Calculations on RaTaSe3 (space group P63/mmc) with r²SCAN+rVV10 yield a compression modulus of 51 GPa.

Calculations on BaSiO3 (space group C2/c, No. 15) with DFT-r2SCAN yield an atomic volume of 17 Å^3/atom.

Calculations on MgSr3Si2O8 (space group C2/c, No. 15) with r²SCAN+rVV10, with faces that a learned potential relaxed and DFT didn't yield an energy of formation of a 5 nm nanocrystal based on surface slabs optimised with an ML potential instead of DFT of -3.195 eV/atom.

With DFT-r2SCAN, we obtain for Ga3Sr3Ge2SbO14 (space group P321, No. 150) a shear modulus G of 47 GPa and a modulus of elasticity of 122 GPa.

Calculations on CaSc4O6 (space group Cmcm) with DFT-r2SCAN yield a total magnetic moment per atom of 0.0 Bohr magnetons per atom.

Calculations on the Ta3B2 (100) surface (space group P4/mbm, No. 127) with DFT-r2SCAN yield an E_surf of 3.5 J m⁻².

With optB86b-vdW, we obtain for DyClF2 (space group Cmcm, No. 63) a crystallographic density D_x of 6.31 g/cm3 and an E_compound − E_competing phases of 0 meV/atom.

With DFT-r2SCAN, we obtain for the (102) surface of ScSnO (space group P4/nmm) (remark: on (102), N next to Sc, H to Sn) an E_a(NH3* dissociation, r2SCAN) of 1.23 eV and a transition-state (TS) energy for NH3 splitting at the r2SCAN level of -0.03 eV.

Calculations on YBO3 (space group P21/c) with r²SCAN+rVV10 yield an atomic volume of 12 Å^3/atom. Experiment gives YBO3 (Cmcm) a volume of 10.89 Å³/atom (diffraction).

Calculations on GaZr2N (space group P6_3/mmc, No. 194) with DFT-r2SCAN yield an atomic volume of 16 Å^3/atom.

With r²SCAN+U+rVV10, we obtain for FeMg14CaO16 (space group Pmmm, No. 47) a formation energy of -2.9 eV/atom.

Calculations on CoTm2Si2 (space group C2/m, No. 12) with DFT-r2SCAN yield a Wulff shape elongation of 1.24, a flatness of the Wulff construction of 1.134, a relative area of the most exposed facet family in the Wulff construction of 24 %, a ⟨γ⟩_Wulff of 1.47 J m⁻², an E_f of a 5 nm nanoparticle of -0.589 eV/atom and a Wadell sphericity of the Wulff polyhedron of 0.92.

Calculations on Ni2Te4I (space group C2/m) with r²SCAN+rVV10 yield a crystallographic density D_x of 6.86 g/cm3, an E_compound − E_competing phases of 69 meV/atom, a cohesive energy of 3.20 eV/atom and a density of states at the Fermi energy of 0.45 per eV per atom.

With DFT-HSE06, we obtain for AgHgS (space group C2/m) a total magnetic moment per atom of 0.0 Bohr magnetons per atom.

With r²SCAN+rVV10, we obtain for the ZnLaCsTe3 (100) surface (space group Cmcm, No. 63) (atoms: as cut) a semilocal ionisation potential IP = E_vac − E_V of 4.56 eV and a semilocal EA of 2.75 eV.

With r²SCAN+rVV10, we obtain for CuAlTeS (space group Cc) an atomic volume of 22 Å^3/atom.

Calculations on Rh5Ti (space group P4/mmm, No. 123) with DFT-r2SCAN yield a total magnetic moment per atom of 0.0 Bohr magnetons per atom.

With r²SCAN+U, we obtain for Al2NiO4 (space group Pnma, No. 62) a crystallographic density D_x of 4.43 g/cm3. As measured, Al2NiO4 (Fd-3m) has a density of 4.45 g/cm³ (293 K).

With DFT-r2SCAN, we obtain for NiY2Ge (space group Amm2, No. 38) a total magnetic moment per atom of 0.0 Bohr magnetons per atom.

With DFT-r2SCAN, we obtain for orthorhombic WSnO4 an atomic volume of 14 Å^3/atom. Measurements on it find a volume of 13.65 Å³/atom (diffraction).

Calculations on Pt2Ni3Fe3 (space group Pmmm, No. 47) with DFT-r2SCAN yield a shear modulus G of 94 GPa and a modulus of elasticity of 245 GPa.

Calculations on the (0001) surface of pyrophanite (MnTiO3) (space group R-3) with DFT-r2SCAN yield an ionization potential of 4.2 eV.

Calculations on a neutral N vacancy in Sc3Zr2N4 (space group C2/m) (N-rich) with DFT-r2SCAN yield an E_f of 4.5 eV.

Calculations on CsCl-type MgLa with r²SCAN+rVV10 yield a crystallographic density D_x of 4.36 g/cm3, a cohesive energy of 3.14 eV/atom and a density of states at the Fermi energy of 1.042 per eV per atom.